Calculated properties

We ran r2SCAN on tetragonal ordered HfSn₀.₅Si₀.₅O₄ (I4̄m2) and found that its calculated largest energy gap near the Fermi level is 4.197 eV and its calculated energy gap between occupied and unoccupied states is 4.197 eV.
When the neutral point defect Br_Cl (next to 3 Na and 3 Tl) in rhombohedral Na₄TlCl₄Br (R3̄m) (30-atom cell) is calculated with HSE06@PBE, the calculated largest energy gap near the Fermi level is 4.204 eV and the calculated energy gap between occupied and unoccupied states is 4.204 eV.
When As substituting for Te in rock-salt PbTe (Fm-3m) (1 in 16) is calculated with mBJ, the calculated largest energy gap near the Fermi level is 0.938 eV and the calculated energy gap between occupied and unoccupied states is 0.000 eV. Measurements on undoped PbTe (Fm-3m) find a band gap of 0.29 eV (bulk).
We ran PBE on orthorhombic ordered BiOCl₀.₇₅Br₀.₂₅ (Amm2) and found that its calculated largest energy gap near the Fermi level is 2.505 eV and its calculated energy gap between occupied and unoccupied states is 2.505 eV.
We ran PBE0 on the point defect Se_I in rhombohedral cesium dichloroiodide (CsICl₂) (R3̄m) (1 in 8) (remark: doubtful) and found that its calculated largest energy gap near the Fermi level is 1.962 eV.
We ran PBE on the point defect Sn_Ga (site 3 of 3) in monoclinic ordered Ga₀.₇₅Al₀.₂₅N (Pm) (8.33% Sn) and found that its calculated largest energy gap near the Fermi level is 1.772 eV and its calculated energy gap between occupied and unoccupied states is 0.000 eV. As measured, Ga0.75Al0.25N (alloy, amorphous) has an optical gap of 4.1 eV (film, from transmission cutoff near 300 nm, UV-visible transmission).
When the neutral point defect V_O in cubic strontium titanate (Pm3̄m) (40-atom cell) is calculated with RPBE, the calculated largest energy gap near the Fermi level is 2.181 eV and the calculated energy gap between occupied and unoccupied states is 0.000 eV. As measured, undoped SrTiO3 (cubic perovskite, Pm-3m) has a band gap of 3.25 eV.
When SiSn (F-43m) is calculated with HSE06, the calculated largest energy gap near the Fermi level is 1.117 eV and the calculated energy gap between occupied and unoccupied states is 1.117 eV.
When the point defect P_S in trigonal BaNa₂S₂ (P3̄m1) (1 in 12) is calculated with PBEsol, the calculated largest energy gap near the Fermi level is 2.250 eV and the calculated energy gap between occupied and unoccupied states is 0.000 eV.
When the point defect S_I (site 1 of 2) in 4H-cadmium iodide (P6₃mc) (1 in 16) is calculated with HSE06, the calculated largest energy gap near the Fermi level is 2.233 eV, the calculated energy gap between occupied and unoccupied states is 0.630 eV and the maximum site-projected spin moment is 0.435 Bohr magnetons. Experiment gives CdI2 (P63mc) a band gap of 3.2 eV (an indirect gap, at an unstated temperature, by optical absorption, on a single crystal).
When the point defect In_Zn (site 4 of 5) in rhombohedral ordered ZnS₀.₈Se₀.₂ (R3m) (1 in 20) is calculated with optB88-vdW (remark: doubtful: the moment doesn't fit the electron count, so bands are partly filled on this k-mesh), the calculated largest energy gap near the Fermi level is 1.528 eV and the calculated energy gap between occupied and unoccupied states is 0.000 eV.
When the point defect As_Ge (next to 1 Ge and 3 Si) in trigonal ordered Ge₀.₂₅Si₀.₇₅ (P3m1) (1 in 9) is calculated with PBE0, the calculated largest energy gap near the Fermi level is 0.620 eV and the calculated energy gap between occupied and unoccupied states is 0.000 eV.
When the point defect Bi_Zr in a sheet of zirconium diselenide (ZrSe₂) (1 in 12) is calculated with PBEsol, the calculated largest energy gap near the Fermi level is 0.505 eV and the calculated energy gap between occupied and unoccupied states is 0.000 eV.
When the neutral point defect V_Bi in rhombohedral lithium bismuthate (LiBiO₃) (R3̄) (40-atom cell) is calculated with r2SCAN+rVV10 (remark: doubtful), the calculated largest energy gap near the Fermi level is 0.558 eV. As measured, undoped LiBiO3 (Pccn) has a band gap of 1.63 eV.
We ran r2SCAN+D3(BJ) on tetragonal ordered Sn₀.₂Si₀.₈C (I4̄) and found that its calculated largest energy gap near the Fermi level is 1.998 eV and its calculated energy gap between occupied and unoccupied states is 1.998 eV.
When monoclinic ordered Ta₁.₅Nb₀.₅O₅ (Pm) is calculated with HSE06@PBE, the calculated largest energy gap near the Fermi level is 3.741 eV and the calculated energy gap between occupied and unoccupied states is 3.741 eV.
We ran HSE06 on the point defect Ge_Si (site 1 of 2) in tetragonal ordered Hf₀.₅Zr₀.₅SiO₄ (I4̄m2) (1 in 6) and found that its calculated largest energy gap near the Fermi level is 6.426 eV and its calculated energy gap between occupied and unoccupied states is 6.426 eV.
We ran PBE on the point defect Se_Sb (4-fold site) in β-antimony tetroxide (C2/c) (1 in 12) and found that its calculated largest energy gap near the Fermi level is 1.913 eV and its calculated energy gap between occupied and unoccupied states is 0.000 eV. Experiment gives undoped SbO2 (Pna21) a band gap of 3.26 eV (powder, UV-vis absorption at room temperature).
When monoclinic ordered Sn₀.₂₅Ge₀.₃₇₅Si₀.₃₇₅ (Pm) is calculated with HSE06, the calculated largest energy gap near the Fermi level is 0.246 eV and the calculated energy gap between occupied and unoccupied states is 0.246 eV.
We ran PBEsol on the neutral point defect Sn_Se (site 6 of 7) in monoclinic SnGa₄Se₇ (Pc) (24-atom cell) and found that its calculated largest energy gap near the Fermi level is 0.326 eV and its calculated energy gap between occupied and unoccupied states is 0.326 eV. Experimentally, undoped SnGa4Se7 (Pc) has a band gap of 2.55 eV.
When a neutral Ge vacancy in rutile GeO2 (P42/mnm) (48-atom cell) is calculated with r2SCAN+D3(BJ), the calculated largest energy gap near the Fermi level is 2.279 eV and the calculated energy gap between occupied and unoccupied states is 0.000 eV. In experiments on undoped GeO2 (rutile, P42/mnm), the band gap is 4.68 eV.
When a neutral Al vacancy (site 2 of 3) in Al3PAs2 (Cc) (36-atom cell) is calculated with PBE+D3(BJ) (remark: doubtful: the moment doesn't fit the electron count, so bands are partly filled on this k-mesh), the calculated largest energy gap near the Fermi level is 1.201 eV and the calculated energy gap between occupied and unoccupied states is 0.000 eV.
When the point defect Mg_In (site 2 of 2) in monoclinic ordered In₀.₆Al₀.₄As (Cm) (1 in 9) is calculated with PBEsol, the calculated largest energy gap near the Fermi level is 0.380 eV and the calculated energy gap between occupied and unoccupied states is 0.000 eV.
We ran PBE+U on Zn substituting for Ga (site 2 of 2) in ScInGa2O6 (R3) (12.5% Zn) and found that its calculated largest energy gap near the Fermi level is 2.808 eV and its calculated energy gap between occupied and unoccupied states is 0.000 eV.
When the neutral point defect V_S in monoclinic ordered CuGaS₀.₅Se₁.₅ (C2) (32-atom cell) is calculated with HSE06, the calculated largest energy gap near the Fermi level is 1.514 eV and the calculated energy gap between occupied and unoccupied states is 1.514 eV. In the lab, undoped CuGaS0.5Se1.5 (alloy, I-42d) shows an optical gap of 1.67 eV (absorption).
We ran LDA on hexagonal ordered W₀.₅Mo₀.₅SeTe (P6̄m2) and found that its calculated largest energy gap near the Fermi level is 0.749 eV and its calculated energy gap between occupied and unoccupied states is 0.749 eV.
We ran r2SCAN on the neutral point defect V_As in chalcopyrite BeSnAs₂ (32-atom cell) and found that its calculated largest energy gap near the Fermi level is 0.328 eV and its calculated energy gap between occupied and unoccupied states is 0.038 eV.
When a neutral O vacancy (3-fold site) in Sr2HfSnO6 (C2/m) (30-atom cell) is calculated with PBE, the calculated largest energy gap near the Fermi level is 2.938 eV and the calculated energy gap between occupied and unoccupied states is 2.938 eV.
When rhombohedral Zn₉Te₈Cl (R3m) (far pair) is calculated with PBEsol, the calculated largest energy gap near the Fermi level is 0.891 eV and the calculated energy gap between occupied and unoccupied states is 0.000 eV.
We ran HSE06@PBE on the neutral point defect V_Sn in trigonal Sn₃SSe₅ (P31m) (27-atom cell) (remark: doubtful: the cell, or its vacuum, may be too small for this result) and found that its calculated largest energy gap near the Fermi level is 1.101 eV and its calculated energy gap between occupied and unoccupied states is 1.101 eV. When undoped Sn3SSe5 (alloy, P-3m1) is measured, the optical gap is 1.41 eV (300 K, piezoreflectance).
When the neutral point defect V_Al in trigonal ordered Ga₀.₅Al₀.₅N (P3m1) (36-atom cell) is calculated with HSE06@PBE, the calculated largest energy gap near the Fermi level is 1.949 eV, the calculated energy gap between occupied and unoccupied states is 0.584 eV, the total magnetization of the cell is 3 Bohr magnetons and the maximum site-projected spin moment is 0.236 Bohr magnetons.
We ran HSE06+D3(BJ) on triclinic Al₃P₂As (P1) and found that its calculated largest energy gap near the Fermi level is 2.134 eV and its calculated energy gap between occupied and unoccupied states is 2.134 eV.